Calculated properties

When a neutral In vacancy defect in orthorhombic ordered Sc₀.₇₅In₀.₂₅N (Pmmm, No. 47) (calculated in a cell of 32 atoms) is calculated with r²SCAN (remark: doubtful: the moment doesn't fit the electron count, so bands are partly filled on this k-mesh), the total spin magnetic moment of the cell is 2.464 μ_B and the maximum site-projected spin moment is 0.254 μ_B. We ran PBEsol on the (010) face of orthorhombic MgZn₂O₃ (Imm2, No. 44) (thickness t = 4.8 Å) and found that its valence band maximum below the vacuum level is 5.92 eV. We ran LDA on a two-dimensional crystal of monoclinic ordered Sb₂S₁.₅Se₁.₅ (P2/m, No. 10) (thickness of 2 layers) and found that its calculated lowest direct bandgap is 0.391 eV. Experimentally, Sb2S1.5Se1.5 (alloy, Pnma) has a band gap of 1.33 eV (nanostructure, optical absorption). We ran r²SCAN on a C atom occupying a B lattice site (site 2 of 3) in hP12-tungsten diboride (1/32 substitution) and found that its electronic density of states near the Fermi level (within about 0.4 eV) is 0.287 states/eV per atom. When tetragonal ordered HfSn₀.₅Si₀.₂₅Ge₀.₂₅O₄ (P4̄m2, No. 115) is calculated with PBE (remark: doubtful: the cell and its end members may not have kept one structure), the mixing energy relative to Hf₂SnSiO₈ and Hf₂SnGeO₈ in the I4̄m2 structure is 1.053 meV/atom. We ran PBEsol on cubic ordered Zn₀.₅Cd₀.₅Al₂O₄ (F4̄3m, No. 216) and found that its Voigt–Reuss–Hill shear modulus is 80.24 GPa, its Hill-averaged Young's modulus is 211.4 GPa, its highest Γ-point phonon frequency of the simulation cell is 813.1 cm^-1, its mixing energy relative to CdAl₂O₄ and ZnAl₂O₄ in the Fd3̄m structure is 16.10 meV/atom, its ν_VRH is 0.317 and its isotropic aggregate VP is 7.839 km s⁻¹. We ran LDA on a Hf atom occupying a Ta lattice site in orthorhombic TaRe (Cmmm, No. 65) (1/16 substitution) and found that its lattice constant a is 3.148 Å, its lattice constant b is 4.524 Å, its lattice constant c is 4.401 Å, its doped-site bond distance d_avg, averaged over the 8 nearest neighbours is 2.752 Å and its relative change in mean atomic volume is 0.354 %. We ran revPBE on the (010) face of monoclinic ordered Si₀.₅Ge₀.₂₅Sn₀.₂₅ (Cm, No. 8) (thickness t = 10.3 Å) and found that its electronic density of states near the Fermi level (within about 0.2 eV) is 0.401 states/eV per atom. We ran PBE on trigonal ordered Ga₀.₅Al₀.₅BN₂ (P3m1, No. 156) and found that its isotropic aggregate VS is 5.537 km s⁻¹ and its elastic-constant Debye temperature TD is 896.2 K. When the (112̄0) face of rhombohedral ordered GaP₀.₄As₀.₆ (R3m, No. 160) (thickness t = 6.0 Å) is calculated with PBE, the valence band maximum below the vacuum level is 5.16 eV. We ran PBEsol on the (100) face of orthorhombic ordered Si₁.₅Ge₀.₅C (Imm2, No. 44) (thickness t = 8.0 Å) and found that its calculated bandgap energy is 0.20 eV. When the (11-20) surface of KBiO3 (R-3c) (6.0 Å film) is calculated with SCAN, the valence band maximum below the vacuum level is 6.00 eV.